Within WC, the (001) surface of ZrRuIn [Cmcm] (11.0 Å film) is found to have a work function of 3.65 eV.
Within r²SCAN, TaPd₂Au₆(001) [C2/m] (film thickness 12.2 Å) is found to have a mean distance to the nearest neighbour of 2.791 Å, a distance between the film's outermost nuclei of 10.20 Å and a shortest distance between two atoms of 2.716 Å.
Within HSE, SrAuSbTe₃(010) [P2₁/m] (film thickness 6.6 Å) is found to have a computed smallest direct gap of 1.311 eV.
Within GGA-PBEsol, Cd₂ZnSeTe₂(100) [I4̄m2] (film thickness 8.8 Å) is found to have an ionization energy of 5.28 eV.
B2 potassium fluoride(110) (film thickness 11.2 Å) was studied in LAK (remark: doubtful: it includes the strain energy of another functional's geometry), where its surface energy equals 0.45 J/m².
The (100) surface of CoPdNi2 [I-4m2] (5.4 Å film) was studied in HISS (remark: doubtful: the cells may be in different spin or electronic states, so their differences needn't come from the stated change), where its magnetic moment equals 1.01 μB per atom.
Within PET-OMat-S+D3(BJ) (machine-learned potential), Bi substituting for As in Sb2AsS2 [C2/m] (1 in 6) is found to have a substitution energy of 0.30 eV.
Within AM05, tantalum replacing niobium in Nb₂Cu₃Si [P6₃/mmc] (substitution level 1/12) is found to have a density of states within about 0.4 eV of the Fermi level of 0.977 states/eV per atom.
Fe₅Ge₃ [C2/c] was studied in GGA-PBEsol, where its density of states within about 0.4 eV of the Fermi level equals 0.911 states/eV per atom, its spin polarisation near the Fermi level equals -42.66 % and its largest spin moment on one atom equals 1.961 μB. Measurements on Fe5Ge3 (B8_2, P63/mmc) find an ordered moment of 1.9 μB (for Fe, 0 K, 2d site).
Within r²SCAN, a neutral Sb vacancy (site 4 of 4) in Al8PAs3Sb4 [Pm] (32-atom cell) is found to have a mean outward shift of the defect site's first shell of neighbours of -0.235 Å and a largest shift of a host atom of 0.812 Å.
Au₂Sn₃ [R3̄c] was studied in r²SCAN, where its volume equals 25.0 Å³ per atom.
Within PBEsol+DMFT, BaWFeP₂(100) [I4̄m2] (film thickness 5.8 Å) is found to have a largest lasting moment of a d shell in the paramagnet of 2.032 μB and a largest instantaneous moment of a d shell of 2.389 μB.
Ti₂AlO₅(001) [Cmcm] (film thickness 4.8 Å) was studied in HSE, where its density of states within about 0.2 eV of the Fermi level equals 0.365 states/eV per atom.
A neutral manganese-on-rhodium antisite (next to 2 Ge and 6 Mn) in Mn₂Rh₃Ge [P3̄m1] (supercell size: 36 atoms) was studied in GGA-PBEsol, where its density of states within about 0.4 eV of the Fermi level equals 0.462 states/eV per atom, its spin polarisation near the Fermi level equals 57.53 %, its net spin moment of the cell equals 51.97 μB and its largest spin moment on one atom equals 3.633 μB.
Within vdW-DF3-opt1, tellurium replacing selenium (next to 2 Cd and 4 Mg) in Mg₂Cd₄S₃Se₃ [P2/m] (substitution level 1/6) is found to have a substitution energy of 1.08 eV.
Cu₂RhSe₄(001) [P2/m] (film thickness 5.7 Å) was studied in PBEsol+DMFT, where its computed band gap equals 0.00 eV.
germanium monosulfide(112̄0) [R3m] (film thickness 5.6 Å) was studied in GGA-PBEsol, where its electron affinity equals 4.11 eV. In the lab, GeS (Pnma) shows an electron affinity of 4.11 eV (photoemission ionisation energy minus band gap).
Within HISS+SOC, a sheet of Li2PdI6 [P-31m] (2 layers) is found to have an ionization energy of 6.45 eV.
Within GGA-PBEsol, TaNbAu₄ [Cmmm] is found to have a volume of 16.8 Å³ per atom.
Te substituting for Br in Zr2BrCl5 [Amm2] (1 in 4) was studied in rev-vdW-DF2 (remark: doubtful), where its substitution energy equals 1.09 eV.
CaLa₂HfO₆ [P2₁/c] was studied in GGA-PBEsol, where its electron effective mass equals 1.97 electron masses.
Within r²SCAN, Ag₃ZnIn₃(0001) [P6₃/mmc] (film thickness 6.7 Å) is found to have a surface energy of 0.78 J/m².
Within MACE-MPA-0 (machine-learned potential), neutral interstitial titanium in HfTiAsP [P6₃mc] (32-atom supercell, elemental reference states) is found to have a formation energy of 1.49 eV.
Within SOGGA, Pd₄Zn₂SnGe [P4/mmm] is found to have a density of states within about 0.4 eV of the Fermi level of 0.388 states/eV per atom.
zinc metastannate [Pnma] was studied in r²SCAN, where its electron effective mass equals 0.21 electron masses.
Within DFT-LDA, HfZrMoS₆ [P312] is found to have a formation energy of -1.51 eV per atom.
A neutral carbon interstitial defect in Ti₂ZnAl [P4/mmm] (supercell size: 32 atoms) was studied in r2SCAN+D3(BJ) (remark: doubtful: the average over energy may be far from the value at the Fermi level itself, and can even change the other way), where its density of states within about 0.4 eV of the Fermi level equals 0.786 states/eV per atom.
Hf₃ZnGa₃ [C2/m] was studied in PET-OMat-S (machine-learned potential), where its formation energy equals -0.44 eV per atom.
Within vdW-DF2, Ta₄FeP [P4/mcc] is found to have a density of states within about 0.4 eV of the Fermi level of 0.841 states/eV per atom.
Within r2SCAN+rVV10, Pt substituting for Ti in Tl2InTiCl6 [R-3] (1 in 4) (remark: doubtful: the reference from which the result counts may be unsound) is found to have a substitution energy of 4.78 eV.
Ga6As5N [P31m] was studied in GGA-PBEsol, where its volume equals 20.3 Å³ per atom.
Within GGA-PBEsol, AuAl₈(110) [I4/mmm] (film thickness 12.0 Å) (remark: doubtful) is found to have a density of states within about 0.2 eV of the Fermi level of 0.381 states/eV per atom.